Calculated properties

HSE06@PBE predicts that 3C-GaP (under biaxial strain of -3% in the (001) plane, other dimensions fixed) has a calculated direct gap Eg,dir of 2.952 eV. As measured, unstrained GaP (F-43m) has a smallest direct gap of 2.9 eV (300 K).
DFT-LDA predicts that Cu5Ni2 (R-3m, No. 166) has a N(E) within ~0.2 eV of EF of 0.523 states/eV per atom.
GGA-PBEsol predicts that δ′-NbN (+3% isotropic strain within the (0001) plane) has an average volume per atom of 10.9 Å3/atom. In experiments on unstrained NbN (P63/mmc), the volume is 10.55 Å³/atom (diffraction).
GGA-PBEsol gives Ag5FBr4 (I4/mmm) an E_form of -0.44 eV atom⁻¹.
GGA-PBEsol predicts that Ta2FeBiO8 (Cm, No. 8) (+2% strain along [010], no Poisson relaxation) has a magnetization M of 0.42 μ_B/atom.
GGA-PBEsol predicts that AcI3 (P6_3/m, No. 176) has a calculated direct gap Eg,dir of 2.747 eV.
GGA-PBE predicts that HgCdPCl (Pmm2, No. 25) (-1.2% isotropic strain within the (010) plane) has a unit-cell edge length a of 4.524 Å, a b lattice parameter of 4.467 Å, a length of lattice vector c of 5.730 Å, a density of 5.441 g/cm3, a mean nearest-neighbor separation of 2.533 Å and a shortest Hg–neighbor distance in the first coordination shell of 2.443 Å.
GFN1-xTB (tight binding) predicts that In2Ga3As5 (R3m) (-2% biaxial strain in the (0001) plane) has an average volume per atom of 24.2 Å3/atom.
GGA-PBEsol gives ZnPdTi2 (P4/mmm, No. 123) (constrained to the Mn2PdZn lattice) a mean nearest-neighbor separation of 2.605 Å and a ⟨d⟩ from the Ti site to its 14 NNs of 2.786 Å.
GGA-PBEsol predicts that Ru3LaSiSb (P-6m2, No. 187) (uniaxially strained by -0.8% along [1-100]) has a unit-cell edge length a of 5.712 Å, a length of lattice vector c of 3.804 Å, a density of 9.100 g/cm3, a mean nearest-neighbor separation of 2.615 Å, a shortest Si–neighbor distance in the first coordination shell of 2.451 Å and a maximum first-shell bond length around silicon of 2.460 Å.
GGA-PBEsol predicts that ordered Hf0.5Zr0.5 (Pm-3m, No. 221) has an E_form of 0.12 eV atom⁻¹.
GGA-PBE gives Al2CS (R3m, No. 160) (uniaxially strained by -1% along [11-20]) a strain energy per atom of 0.974 meV/atom and a tension-positive uniaxial stress of -1.994 GPa.